How well do first-principles methods describe ferroelectric LiTaO3 (R3c)?

Volume. Measurements give 10.57 Å³/atom (293 K, diffraction) and 10.56 Å³/atom (diffraction). Calculations give 10.47 Å³/atom with PET-MAD-S 1.6 (machine-learned potential), 10.62 Å³/atom with rev-vdW-DF2, 10.53 Å³/atom with PBEsol, 10.18 Å³/atom with r²SCAN50, 10.55 Å³/atom with PET-OMat-S+D3(BJ) (machine-learned potential), 10.67 Å³/atom with optB88-vdW, 10.5 Å³/atom with PBE0, 10.51 Å³/atom with r²SCAN+U, 10.51 Å³/atom with HSE06, 10.51 Å³/atom with OFR2, 10.18 Å³/atom with HSE06+D3, 10.64 Å³/atom with vdW-DF-cx, 10.34 Å³/atom with PET-MAD-S 1.6+D3(BJ) (machine-learned potential) and 10.16 Å³/atom with LDA.

Formation energy. In the lab it is -1419.2 kJ/mol, or -2.9418 eV/atom (formation enthalpy, hexagonal, 298 K) and -1416 kJ/mol, or -2.935 eV/atom (formation enthalpy, rhombohedral, powder, 298 K, oxide melt solution calorimetry with thermochemical cycle). Calculations give -2.778 eV/atom with PBEsol, -2.878 eV/atom with MACE-MPA-0 (machine-learned potential), -2.943 eV/atom with r²SCAN, corrected for spin-orbit coupling, -2.946 eV/atom with r2SCAN, -2.732 eV/atom with BEEF-vdW, -2.641 eV/atom with RPBE, -2.802 eV/atom with HSE06, -2.713 eV/atom with PBE, -3.151 eV/atom with LDA, -2.821 eV/atom with PBE0, -2.983 eV/atom with r²SCAN0, -2.564 eV/atom with revPBE, -2.756 eV/atom with PBE+D3 and -3.035 eV/atom with r²SCAN+U.

Bulk modulus. Experiment gives 126.36 GPa (trigonal, 298 K, adiabatic, Hill average of single-crystal elastic constants), 125.9 GPa (single crystal, 298 K, constant E, Reuss value from measured single-crystal elastic constants) and 124.6 GPa (single crystal, 298 K, constant E, Reuss value from measured single-crystal elastic constants). Calculations give 139 GPa with r²SCAN+rVV10, 140.2 GPa with LDA, 134 GPa with r²SCAN+U, 133.9 GPa with r2SCAN, 120.3 GPa with SevenNet-l3i5 (machine-learned potential), 128.1 GPa with MACE-MPA-0+D3(BJ) (machine-learned potential), 123.2 GPa with PET-OMat-S (machine-learned potential), 114 GPa with SevenNet-0 (machine-learned potential), 128 GPa with PET-OMAD-S (machine-learned potential), 126.8 GPa with PET-MAD-S 1.6 (machine-learned potential), 128.1 GPa with SevenNet-l3i5+D3(BJ) (machine-learned potential), 130.6 GPa with PBEsol, 116.9 GPa with vdW-DF and 120.5 GPa with PBE.

C13. Measurements give 79 GPa, 83.6 GPa (at constant electric field, at about 296 K, from ultrasonic velocities, on a single crystal) and 81.1 GPa (single crystal, 298 K, constant electric field). Calculations give 93.36 GPa with LDA, 85.27 GPa with PBEsol, 78.03 GPa with SevenNet-l3i5 (machine-learned potential), 75.19 GPa with CHGNet 0.3.0 (machine-learned potential), 75.44 GPa with SevenNet-0 (machine-learned potential), 73.44 GPa with MACE-MPA-0 (machine-learned potential), 83.38 GPa with PET-OMAD-S (machine-learned potential), 77.15 GPa with PBE, 86.02 GPa with SevenNet-l3i5+D3(BJ) (machine-learned potential), 80.65 GPa with PET-MAD-S 1.6 (machine-learned potential), 80.27 GPa with PET-OMat-S (machine-learned potential), 69.47 GPa with vdW-DF, 84.89 GPa with r2SCAN and 81.78 GPa with MACE-MPA-0+D3(BJ) (machine-learned potential).

Band gap. Experiment gives 4.7 eV and 4.53 eV (powder, diffuse reflectance). Calculations give 8.82 eV with r²SCAN50, 3.86 eV with TPSS, 3.70 eV with LDA, 4.26 eV with r²SCAN+rVV10, corrected for spin-orbit coupling, 5.28 eV with GW (G₀W₀@PBE), 6.19 eV with PBE0, 6.47 eV with DD-RSH-CAM with spin-orbit coupling, 3.77 eV with PBE, 3.61 eV with PBE+SOC, 5.41 eV with GW (G₀W₀@PBEsol), 3.70 eV with PBEsol, 5.53 eV with RS-DDH, 5.38 eV with HSE06 and 3.80 eV with optB86b-vdW.

Lattice constant c. In the lab it is 13.781 Å (single crystal, 298 K, congruent composition). Calculations give 13.73 Å with r²SCAN0, 13.82 Å with revPBE+D3, 13.79 Å with PBE0, 14.05 Å with BLYP, 13.66 Å with LDA, 14.04 Å with RPBE, 13.78 Å with PBEsol, 13.78 Å with HSE06, 13.8 Å with AM05, 13.92 Å with PBE, 13.69 Å with HSEsol, 13.8 Å with r2SCAN, 13.84 Å with optB86b-vdW and 13.8 Å with vdW-DF-cx.